Calculated properties

crystal & symmetry & functional & formation energy [eV atom⁻¹] & experimental value \\
\hline
B2 HfRu & Pm-3m, No. 221 & DFT (PBEsol) & -0.79 & formation enthalpy -184 kJ/mol, or -0.951 eV per atom (by calorimetry) \\